Calculations on rhombohedral W2Rh2C (R-3m) (-1.5% (0001) biaxial strain) with PET-OMAD-S (machine-learned potential) yield an average volume per atom of 12.6 Å³ per atom. Calculations on MoCrS4 (P-6m2) (+2.4% biaxial strain in the (0001) plane) with r2SCAN+rVV10 yield an average volume per atom of 17.8 Å³ per atom. Calculations on half-Heusler ZrCoBi (ε_[001] = -1.5%, uniaxial) with DFT (PBE) yield an average volume per atom of 19.8 Å³ per atom. With SevenNet-l3i5 (machine-learned potential), we obtain for tetragonal Au2Ga5 (I4/mmm) (at a pressure of 8 GPa) an average volume per atom of 16.8 Å³ per atom. When unstrained LiBr (Fm-3m) is measured, the volume is 20.81 Å³/atom (diffraction). Calculations on hexagonal LiBr (P6_3/mmc) (-3% (10-10) biaxial strain) with DFT (PBE) yield an average volume per atom of 20.0 Å³ per atom. Calculations on cubic Sn3N4 (I-43d) with DFT (PBEsol) yield an average volume per atom of 14.6 Å³ per atom. With SevenNet-0 (machine-learned potential), we obtain for monoclinic MoNbTi2O8 (C2/m) (-3% (010) biaxial strain) an average volume per atom of 11.2 Å³ per atom. Calculations on monoclinic In8N7As (Cm) (+2% (100) biaxial strain) with PET-MAD-S 1.6 (machine-learned potential) yield an average volume per atom of 17.2 Å³ per atom. Calculations on tetragonal Sn2Zn2Se3Te (P4/mmm) with DFT (PBEsol) yield an average volume per atom of 23.5 Å³ per atom. Calculations on CuZnO2 (P3m1) with DFT (PBE) yield an average volume per atom of 12.0 Å³ per atom. In the lab, unstrained Nb (Im-3m) shows a volume of 18.07 Å³/atom (diffraction). Calculations on Nb (Im-3m) (+0.75% biaxial strain in the (001) plane) with EAM (force field) yield an average volume per atom of 18.2 Å³ per atom. Calculations on trigonal SnGe4Pb (P3m1) with PET-OMat-S (machine-learned potential) yield an average volume per atom of 29.2 Å³ per atom. With rev-vdW-DF2, we obtain for orthorhombic Ru2Cl5Br (Amm2) (+3% (001) biaxial strain) an average volume per atom of 23.9 Å³ per atom. With r2SCAN+D4, we obtain for tetragonal MgHgCl4 (P-4m2) (at a pressure of 4 GPa) an average volume per atom of 22.1 Å³ per atom. When CO2 (Pa-3) is measured, the volume is 14.82 Å³/atom (150 K, diffraction). With LAK, we obtain for CO2 (P6422) an average volume per atom of 8.1 Å³ per atom. In experiments on unstrained Na2MoO4 (Fd-3m), the volume is 13.50 Å³/atom (298 K, diffraction). With r2SCAN meta-GGA, we obtain for cubic Na2MoO4 (Fd-3m) (+1% (001) biaxial strain) an average volume per atom of 13.5 Å³ per atom. With GFN1-xTB (tight binding), we obtain for monoclinic Mo2S3Se (P2_1/m) (remark: doubtful: it relaxed to a cell whose proportions differ from the given one's by over 8%) an average volume per atom of 18.5 Å³ per atom. Calculations on monoclinic InAlAsSb (Pm) (ε_[100] = +0.75%, uniaxial) with PBE+D3 yield an average volume per atom of 29.4 Å³ per atom. With rigid-ion Morse (force field), we obtain for MgZnO2 (R3m) (-0.8% biaxial strain in the (0001) plane) an average volume per atom of 11.8 Å³ per atom. Calculations on GaAl2BN4 (Pmm2) with rev-vdW-DF2 yield an average volume per atom of 13.5 Å³ per atom. Calculations on orthorhombic MgZnSeTe (Pmm2) with PET-OMat-S (machine-learned potential) yield an average volume per atom of 28.5 Å³ per atom. Measurements on MgAg3 (Pm-3m) find a volume of 17.34 Å³/atom (diffraction). With r2SCAN+SOC, we obtain for hexagonal MgAg3 (P6_3/mmc) an average volume per atom of 17.4 Å³ per atom. With GFN1-xTB (tight binding), we obtain for trigonal GeTi3O8 (P312) an average volume per atom of 20.6 Å³ per atom. With CHGNet 0.3.0 (machine-learned potential), we obtain for trigonal GaAlN2 (P3m1) (+3% (0001) biaxial strain) an average volume per atom of 11.5 Å³ per atom. Calculations on B3 AlP with DFT-LDA yield an average volume per atom of 20.2 Å³ per atom. Calculations on cubic LaCaAlTiO6 (F-43m) with DFT-LDA yield an average volume per atom of 10.7 Å³ per atom. With DFT-LDA, we obtain for half-Heusler TiPtGe (F-43m) an average volume per atom of 16.9 Å³ per atom. With DFT (PBEsol), we obtain for rhombohedral CeO (R3m) (at a pressure of 3 GPa) (remark: not the ground state) an average volume per atom of 19.1 Å³ per atom. With DFT (PBE), we obtain for monoclinic IrCoNi2Si4 (Pm) (+3% (001) biaxial strain) an average volume per atom of 13.2 Å³ per atom. With DFT (PBE), we obtain for orthorhombic W3Mo2 (Fmmm) (-3.6% (100) biaxial strain) an average volume per atom of 15.3 Å³ per atom. With CHGNet 0.3.0 (machine-learned potential), we obtain for monoclinic HfNbV2O8 (P2/m) an average volume per atom of 11.5 Å³ per atom. Calculations on cubic Gd2Ni21C6 (Fm-3m) with PBE+U yield an average volume per atom of 10.2 Å³ per atom.